1. HfFe₄As₂ (space group P4₂/mnm, no. 136): DFT-PBE unit cell dimension a 6.989 Å, c-axis length 3.859 Å
2. ordered MoS₁.₇₅Se₀.₂₅ (space group Cm, no. 8), +1.6% biaxial strain in the (100) plane: r2SCAN+D3(BJ) first-shell Se bond distance (max.) 2.531 Å, out-of-plane strain normal to (100) -0.607 %
3. Fe₅Pt₃Ni₂ (space group P4/mmm, no. 123), -1.5% biaxial strain in the (100) plane: revPBE magnetic moment per atom 1.64 μ_B/atom
4. InGaAl₂N₄ (space group P4̄2m, no. 111), +2.25% shear strain between [110] and [001]: DFT-PBEsol mean distance to the closest neighbouring atom 1.939 Å, minimum first-shell distance around Al 1.906 Å, first-shell Al bond distance (max.) 1.920 Å
5. WN (space group P6̄m2, no. 187), on the lattice of NbN: CHGNet 0.3.0 (machine-learned potential) (remark: without LO-TO splitting) highest Γ-point phonon frequency 284 cm-1
6. YLuO3 (space group P3m1), +1.2% biaxial strain in the (0001) plane: DFT-PBE atomic volume 13.4 Å³ per atom
7. gamma-WO₃: DFT-PBEsol atomic volume 13.7 Å³ per atom [lab value: volume = 13.24 Å³/atom (diffraction)]
8. TiMo₃S₇Se (space group P3m1, no. 156): rev-vdW-DF2 electronic DOS in a window of about ±0.4 eV centered on the Fermi energy 0.141 states/eV per atom